DFT results

HSE06+D3 gives SiNH6F in R3m (at 0.5 GPa) (remark: doubtful: two programs disagree under rev-vdW-DF2) a lattice parameter c of 15.09 Å and a smallest first-neighbour distance of hydrogen of 1.052 Å. DFT (r2SCAN) predicts that Zr3In2Ga in P4/mmm (-1.5% strain applied along the [100] axis) has a lattice parameter c of 12.96 Å, a density ρ of 7.661 g cm⁻³, a nearest-neighbor distance averaged over all atoms of 2.997 Å, a smallest first-neighbour distance of gallium of 2.925 Å, a largest Ga–ligand distance in the first coordination shell of 3.123 Å and a mean ε_trans of 0.398 %. DFT (r2SCAN) predicts that CeNi2P2 in I4/mmm (+0.8% biaxial strain in the (100) plane) has a lattice parameter c of 9.401 Å, a density ρ of 7.276 g cm⁻³, a nearest-neighbor distance averaged over all atoms of 2.425 Å, a smallest first-neighbour distance of phosphorus of 2.274 Å, a largest P–ligand distance in the first coordination shell of 2.385 Å and a strain component in the direction normal to (100) of -0.534 %. r2SCAN+rVV10 gives Sn2BiNbO6 in R3 (+3% strain applied along the [11-20] axis) a lattice parameter c of 19.45 Å, a density ρ of 5.989 g cm⁻³, a nearest-neighbor distance averaged over all atoms of 2.063 Å, a smallest first-neighbour distance of oxygen of 1.981 Å, a largest O–ligand distance in the first coordination shell of 2.373 Å and a mean ε_trans of -1.210 %. DFT (r2SCAN) gives InTa3Bi5 in P6/mmm ((10-10) in-plane biaxial strain of -2%) a lattice parameter c of 8.815 Å, a density ρ of 11.03 g cm⁻³, a nearest-neighbor distance averaged over all atoms of 3.027 Å, a smallest first-neighbour distance of bismuth of 2.852 Å, a largest Bi–ligand distance in the first coordination shell of 3.360 Å and a strain component in the direction normal to (10-10) of 1.169 %. DFT-PBEsol gives RbNaMoF6 in P312 (remark: doubtful) a lattice parameter c of 5.780 Å. DFT (r2SCAN) gives WO3 in R-3c (remark: doubtful: two programs disagree under PBEsol) a lattice parameter c of 13.19 Å. hybrid DFT (HSE06) gives Cu2GaAlS4 in I-4 (+3% strain applied along the [110] axis) a lattice parameter c of 10.29 Å, a density ρ of 3.849 g cm⁻³, a nearest-neighbor distance averaged over all atoms of 2.285 Å, a smallest first-neighbour distance of sulfur of 2.261 Å, a largest S–ligand distance in the first coordination shell of 2.357 Å and a mean ε_trans of -1.025 %. DFT-PBEsol predicts that Mo3AgO8 in C2/m (remark: doubtful) has a lattice parameter c of 11.56 Å. DFT-PBEsol predicts that Ru2Ir9Co in P4/mmm ((100) in-plane biaxial strain of +1%) has a lattice parameter c of 11.49 Å, a density ρ of 19.94 g cm⁻³, a nearest-neighbor distance averaged over all atoms of 2.674 Å, a smallest first-neighbour distance of cobalt of 2.668 Å, a largest Co–ligand distance in the first coordination shell of 2.697 Å and a strain component in the direction normal to (100) of -0.782 %. DFT (r2SCAN) predicts that KNaTl2Cl8 in I-4 (-2% strain applied along the [100] axis) has a lattice parameter c of 15.07 Å, a density ρ of 3.673 g cm⁻³, a nearest-neighbor distance averaged over all atoms of 2.556 Å, a smallest first-neighbour distance of potassium of 3.085 Å, a largest K–ligand distance in the first coordination shell of 3.259 Å and a mean ε_trans of 0.747 %. DFT (r2SCAN) gives MgCu4P2 in R-3m (+1% strain applied along the [11-20] axis) a lattice parameter c of 21.00 Å, a density ρ of 5.910 g cm⁻³, a nearest-neighbor distance averaged over all atoms of 2.388 Å, a smallest first-neighbour distance of magnesium of 2.811 Å, a largest Mg–ligand distance in the first coordination shell of 3.012 Å and a mean ε_trans of -0.394 %. hybrid DFT (HSE06) gives SrPbSn2O6 in I-42m ((100) in-plane biaxial strain of +3%) a lattice parameter c of 8.483 Å, a density ρ of 7.561 g cm⁻³, a nearest-neighbor distance averaged over all atoms of 2.184 Å, a smallest first-neighbour distance of tin of 2.049 Å, a largest Sn–ligand distance in the first coordination shell of 2.122 Å and a strain component in the direction normal to (100) of -2.399 %. DFT (r2SCAN) predicts that Mo4AlGeC2 in P-6m2 ((10-10) in-plane biaxial strain of +1.2%) has a lattice parameter c of 13.15 Å, a density ρ of 7.827 g cm⁻³, a nearest-neighbor distance averaged over all atoms of 2.271 Å, a smallest first-neighbour distance of molybdenum of 2.103 Å, a largest Mo–ligand distance in the first coordination shell of 2.140 Å and a strain component in the direction normal to (10-10) of -1.014 %. DFT (r2SCAN) gives PdF3 in R-3c (+1.2% biaxial strain in the (10-10) plane) a lattice parameter c of 14.40 Å, a density ρ of 5.146 g cm⁻³, a nearest-neighbor distance averaged over all atoms of 2.009 Å, a smallest first-neighbour distance of palladium of 2.009 Å, a largest Pd–ligand distance in the first coordination shell of 2.017 Å and a strain component in the direction normal to (10-10) of -1.389 %. As measured, unstrained PdF3 (PdF3 type, R-3c) has a = 5.009, c = 14.118 Å. DFT (r2SCAN) gives InTlF6 in R-3 (remark: doubtful) a lattice parameter c of 15.14 Å. hybrid DFT (HSE06) predicts that hexagonal LiO ((10-10) in-plane biaxial strain of -4.5%) has a lattice parameter c of 7.268 Å, a density ρ of 2.551 g cm⁻³, a nearest-neighbor distance averaged over all atoms of 1.735 Å, a smallest first-neighbour distance of lithium of 1.919 Å, a largest Li–ligand distance in the first coordination shell of 2.160 Å and a strain component in the direction normal to (10-10) of 2.090 %. Measurements on unstrained LiO (P63/mmc) find a density of 2.31 g/cm³. Measurements on unstrained LiO (hexagonal, P63/mmc) find c = 7.71 Å. DFT (r2SCAN) predicts that Pt4Cu3 in R3 (-0.5% strain applied along the [1-100] axis) has a lattice parameter c of 6.613 Å, a density ρ of 16.62 g cm⁻³, a nearest-neighbor distance averaged over all atoms of 2.663 Å, a smallest first-neighbour distance of copper of 2.646 Å, a largest Cu–ligand distance in the first coordination shell of 2.725 Å and a mean ε_trans of 0.185 %. DFT-PBEsol gives NaAuS in P63/mmc (remark: doubtful) a lattice parameter c of 8.085 Å. DFT (r2SCAN) gives CaNi2Ga in P63/mmc (remark: doubtful) a lattice parameter c of 9.778 Å. DFT (r2SCAN) predicts that Ag3CuSe2 in R32 ((11-20) in-plane biaxial strain of -1%) has a lattice parameter c of 8.260 Å, a density ρ of 7.153 g cm⁻³, a nearest-neighbor distance averaged over all atoms of 2.508 Å, a smallest first-neighbour distance of selenium of 2.291 Å, a largest Se–ligand distance in the first coordination shell of 2.291 Å and a strain component in the direction normal to (11-20) of 1.405 %. Experiment gives unstrained Ag1.5Cu0.5Se (alloy, fcc, Fm-3m) a density of 7.9 g/cm³ (573 K, X-ray diffraction). DFT-PBEsol gives LiF2H in R-3m ((11-20) in-plane biaxial strain of +1.5%) a lattice parameter c of 13.35 Å, a density ρ of 2.209 g cm⁻³, a nearest-neighbor distance averaged over all atoms of 1.368 Å, a smallest first-neighbour distance of fluorine of 1.148 Å, a largest F–ligand distance in the first coordination shell of 1.148 Å and a strain component in the direction normal to (11-20) of -1.003 %. As measured, unstrained LiF2H (CsCl2I type, R-3m) has a = 3.003, c = 13.186 Å. As measured, unstrained LiF2H (R-3m) has a density of 2.22 g/cm³. hybrid DFT (HSE06) gives MgAl2O4 in R3m (-3.6% strain applied along the [11-20] axis) a lattice parameter c of 56.28 Å, a density ρ of 3.655 g cm⁻³, a nearest-neighbor distance averaged over all atoms of 1.880 Å, a smallest first-neighbour distance of aluminum of 1.791 Å, a largest Al–ligand distance in the first coordination shell of 2.073 Å and a mean ε_trans of 0.925 %. In experiments on unstrained MgAl2O4 (spinel, Fd-3m), the density is 3.55 g/cm³ (specific gravity of mineral). DFT (r2SCAN) predicts that InNi4Ga3 in R-3m (+3% uniaxial strain along [11-20]) has a lattice parameter c of 20.78 Å, a density ρ of 8.974 g cm⁻³, a nearest-neighbor distance averaged over all atoms of 2.458 Å, a smallest first-neighbour distance of gallium of 2.381 Å, a largest Ga–ligand distance in the first coordination shell of 2.579 Å and a mean ε_trans of -1.185 %. rVV10 gives CH4N2O in P21212 a lattice parameter c of 4.709 Å, a density ρ of 1.541 g cm⁻³, a nearest-neighbor distance averaged over all atoms of 1.084 Å, a smallest first-neighbour distance of nitrogen of 1.020 Å and a largest N–ligand distance in the first coordination shell of 1.020 Å. DFT (r2SCAN) predicts that Ag5Cu3 in I4mm (-2% strain applied along the [100] axis) has a lattice parameter c of 15.40 Å, a density ρ of 10.05 g cm⁻³, a nearest-neighbor distance averaged over all atoms of 2.655 Å, a smallest first-neighbour distance of silver of 2.593 Å, a largest Ag–ligand distance in the first coordination shell of 2.956 Å and a mean ε_trans of 0.840 %. DFT (r2SCAN) predicts that MoCo4Al5 in P4/mmm ((100) in-plane biaxial strain of -1%) has a lattice parameter c of 14.95 Å, a density ρ of 6.525 g cm⁻³, a nearest-neighbor distance averaged over all atoms of 2.459 Å, a smallest first-neighbour distance of molybdenum of 2.749 Å, a largest Mo–ligand distance in the first coordination shell of 2.847 Å and a strain component in the direction normal to (100) of 1.037 %. DFT (r2SCAN) predicts that TiMo5Ir2 in P-4m2 (+4.5% uniaxial strain along [100]) has a lattice parameter c of 4.897 Å, a density ρ of 12.03 g cm⁻³, a nearest-neighbor distance averaged over all atoms of 2.548 Å, a smallest first-neighbour distance of molybdenum of 2.434 Å, a largest Mo–ligand distance in the first coordination shell of 3.141 Å and a mean ε_trans of -1.004 %. r2SCAN+D3(BJ) predicts that NbSe2 in P63/mmc (+1.5% uniaxial strain along [1-100]) has a lattice parameter c of 24.87 Å, a density ρ of 6.358 g cm⁻³, a nearest-neighbor distance averaged over all atoms of 2.597 Å, a smallest first-neighbour distance of niobium of 2.596 Å, a largest Nb–ligand distance in the first coordination shell of 2.610 Å and a mean ε_trans of -0.334 %. In experiments on unstrained NbSe2 (4H, P63/mmc), a = 3.44, c = 25.24 Å (phase reported at Nb excess x 0.05-0.17). In experiments on unstrained NbSe2 (hexagonal, high-temperature form), the density is 6.46 g/cm³. DFT (r2SCAN) gives SrAlGeH in P3m1 (+2% biaxial strain in the (10-10) plane) a lattice parameter c of 5.090 Å, a density ρ of 3.903 g cm⁻³, a nearest-neighbor distance averaged over all atoms of 2.122 Å, a smallest first-neighbour distance of hydrogen of 1.735 Å, a largest H–ligand distance in the first coordination shell of 1.735 Å and a strain component in the direction normal to (10-10) of -0.886 %. Experiment gives unstrained SrAlGeH (P3m1) c = 4.969 Å (295 K, powder X-ray diffraction). DFT (r2SCAN) predicts that ZrNb2Mn in P4/mmm (+4.5% strain applied along the [110] axis) (remark: doubtful) has a lattice parameter c of 7.223 Å. DFT (r2SCAN) gives TaPd in P4/nmm (+2% strain applied along the [100] axis) a lattice parameter c of 6.047 Å, a density ρ of 14.46 g cm⁻³, a nearest-neighbor distance averaged over all atoms of 2.703 Å, a smallest first-neighbour distance of tantalum of 2.703 Å, a largest Ta–ligand distance in the first coordination shell of 3.357 Å and a mean ε_trans of -0.828 %.